Computed values

When trigonal CaGaAl₂As (P3m1, trigonal) (-3% uniaxial strain along [0001]) is calculated with GGA-PBE, the electronic DOS in a window of about ±0.2 eV centered on the Fermi energy is 0.240 states/eV per atom, the E_strained − E_unstrained is 4.640 meV per atom and the uniaxial stress (tension positive) is -2.089 GPa.
We ran r²SCAN+SOC on rock-salt zirconium nitride (Fm3̄m, cubic) and found that its electronic DOS in a window of about ±0.2 eV centered on the Fermi energy is 0.324 states/eV per atom and its average Fermi velocity is 10.39 10⁵ m/s.
When a 2D sheet of BiInSb₄Te₉ (+0.8% biaxial strain in its plane) is calculated with GGA-PBEsol (remark: doubtful), the ionization potential (IP) is 5.05 eV.
We ran PET-OMAD-S (machine-learned potential) on cubic MgW₂ (Fd3̄m, cubic) and found that its atomic volume is 17.7 Å3/atom.
We ran GGA-PBE on monoclinic CrMnB₈ (C2/m, monoclinic) (+1.2% uniaxial strain along [100]) and found that its atomic volume is 7.4 Å3/atom.
When WC-type niobium nitride is calculated with GGA-PBE, the bulk modulus B0 is 314 GPa. As measured, NbN (hexagonal epsilon-NbN, P63/mmc) has a bulk modulus of 373.3 GPa (ceramic, 300 K, ultrasonic interferometry).
We ran CHGNet 0.3.0 (machine-learned potential) on cubic CuAlCr₄S₈ (F4̄3m, cubic) (+1.5% biaxial strain in the (001) plane, other dimensions held) (remark: without LO-TO splitting) and found that its highest phonon wavenumber at q = 0 (without LO–TO splitting) is 311 cm^-1.
When rhombohedral InWAs₃ (R3̄c, rhombohedral) is calculated with PET-MAD-S 1.6 (machine-learned potential), the formation energy per atom is 0.15 eV atom⁻¹.